* AuCuIn (space group P3m1): PBE (remark: doubtful) c-axis lattice parameter 3.112 Å
* Ag (space group Fm-3m): WC cell volume per atom 17 A^3/atom [measured: volume = 16.87 Å³/atom (diffraction)]
* Zn3HgSTe3 (space group P3m1): PBEsol ρ 6.176 g cm⁻³, average distance from each atom to its closest neighbor 2.546 Å, a 4.240 Å, c-axis lattice parameter 14.02 Å, mean distance between the zinc site and the 4 closest atoms 2.567 Å
* GaAlO3 (space group Cm), (001) biaxial strain, ε = +1.6%: PBE conduction-band effective mass 0.30 m₀
* TlCdCl3 (space group Pm-3m): PBE lowest ω_opt(Γ) (< 0 if imaginary) -36.98 cm-1
* HP3-SiS2: PET-OMat-S (machine-learned potential) cell volume per atom 23 A^3/atom [measured: volume = 21.34 Å³/atom (diffraction)]
* Ba2SrMn3O7 (space group Pmmm): PBE+U formation energy from the elements -2.5 eV atom⁻¹
* InSn (space group Pm-3m): MACE-MPA-0 (machine-learned potential) cell volume per atom 27 A^3/atom
* beta-NiZn (space group Pm-3m), uniaxial [001] strain of -1.2%: PBE (remark: doubtful) mean transverse strain ε_trans 0.662 %
* NaCl-type CsCl, at p = 2 GPa: r2SCAN melting point 941.6 K [measured: CsCl (β, NaCl type, Fm-3m) at ambient pressure: melting point = 646 °C]
* Hg4SSe3 (space group Cm): PBE cell volume per atom 30 A^3/atom
* PbBi (space group C2/m), -0.5% uniaxial strain along [100]: PET-OMAD-S (machine-learned potential) (remark: doubtful: it relaxed to a cell whose proportions differ from the given one's by over 8%) strain energy per atom 0.052 meV/atom, stress along the uniaxial loading direction (positive for tension) -0.107 GPa
* Ga3ScO6 (space group Cm), -1.2% biaxial strain in the (001) plane: PBEsol a 12.39 Å, b 3.072 Å, c-axis lattice parameter 5.931 Å, ρ 5.289 g cm⁻³, average distance from each atom to its closest neighbor 1.875 Å, shortest Ga nearest-neighbour distance 1.835 Å
* MgCdSe2 (space group R3m): SevenNet-0+D3(BJ) (machine-learned potential) C44 13.83 GPa, Poisson's ratio νH in the Hill approximation 0.359, speed of sound (longitudinal, polycrystalline) 3.924 km/s, aggregate shear-wave velocity VS 1.841 km/s, Debye temperature derived from elastic moduli 205.0 K
* YScInN3 (space group Cm), +1.5% shear strain between [001] and [010]: LDA mh* (harmonic average over directions) 0.457 m₀
* Al3GaO6 (space group R3): PBEsol ρ 4.649 g cm⁻³, average distance from each atom to its closest neighbor 1.872 Å, a 4.826 Å, c-axis lattice parameter 13.11 Å, mean distance between the aluminum site and the 6 closest atoms 1.918 Å
* wurtzite MgTe, relaxed from Cmc2_1: PBE cell volume per atom 34 A^3/atom [measured: volume = 33.00 Å³/atom (diffraction)]
* NiCoZnSi (space group F-43m), at p = 6 GPa: PET-OMat-S (machine-learned potential) cell volume per atom 11 A^3/atom
* LiAgIn2Se4 (space group I-4): PBEsol ρ 5.171 g cm⁻³, average distance from each atom to its closest neighbor 2.556 Å, a 6.011 Å, c-axis lattice parameter 11.74 Å, mean distance between the selenium site and the 4 closest atoms 2.583 Å
* MgCu2 Laves phase, at p = 10 GPa: SevenNet-l3i5 (machine-learned potential) (remark: without LO-TO splitting) highest phonon wavenumber at q = 0 (without LO–TO splitting) 371 cm-1
* Bi2In4SeTe8 (space group Cm): LDA (remark: doubtful: it includes the strain energy of another functional's geometry) formation energy from the elements -0.2 eV atom⁻¹
* Mg3PSb (space group P3m1), at p = 6 GPa: RPBE cell volume per atom 22 A^3/atom
* trigonal Ge2Sb2Te5, (0001) biaxial strain, ε = -0.8%: LDA+SOC (remark: doubtful: the gap is so narrow that the bands may be crossed or inverted) computed minimum direct energy gap 0.062 eV [measured: unstrained Ge2Sb2Te5 (hexagonal, P-3m1): optical gap = 0.5 eV]
* V2AsPO8 (space group I-4), lattice fixed to that of Al2AsPO8: LDA+U maximum local spin moment 1.827 Bohr magnetons
* bcc Fe (space group Im-3m), relaxed from bcc: PBE ρ 8.175 g cm⁻³, average distance from each atom to its closest neighbor 2.452 Å, a 2.831 Å, min. NN distance for Fe 2.452 Å [measured: density = 7.874 g/cm³ (bcc, 293 K), a = 2.93 Å (δ (bcc), high-temperature phase, X-ray diffraction)]
* BN (space group P6_3/mmc), (0001) biaxial strain, ε = +2%: PBE0@PBE computed electronic band gap 5.4 eV [measured: unstrained BN (h-BN, P63/mmc): band gap = 5.9 eV (approximate)]
* CdPd6Au (space group P4/mmm): PBEsol mean density of states in a window of roughly ±0.2 eV centred on EF 1.047 states/eV per atom
* Mn2SeTe (space group C222), uniaxial [001] strain of -1%: PBEsol maximum local spin moment 3.858 Bohr magnetons, strain energy per atom 0.154 meV/atom, stress along the uniaxial loading direction (positive for tension) -0.188 GPa
* fluorite-type CoSi2 (space group Fm-3m): LDA mean density of states in a window of roughly ±0.2 eV centred on EF 0.333 states/eV per atom, Fermi velocity averaged over the Fermi surface 7.655 10⁵ m/s
* FeZn3Ni3Ge (space group P4mm): PBEsol ρ 8.621 g cm⁻³, average distance from each atom to its closest neighbor 2.479 Å, a 3.572 Å, c-axis lattice parameter 7.559 Å, mean distance between the zinc site and the 12 closest atoms 2.618 Å
* Ti4CN3 (space group C2/m), (001) biaxial strain, ε = +2.25%: MS2 mean density of states in a window of roughly ±0.2 eV centred on EF 0.372 states/eV per atom
* AuCuGe2 (space group P-3m1), (10-10) biaxial strain, ε = +2%: PBE cell volume per atom 18 A^3/atom